* CrAu4 [I4/m]: WC (remark: not the ground state) density of electronic states g(E) within roughly 0.2 eV on either side of the Fermi level 0.515 states/eV per atom, spin polarization near E_F 31.22 %, maximum local spin moment 3.575 μB [experiment: ordered moment 3.2 μB (Au4X structure, for Cr, literature magnetic measurement)]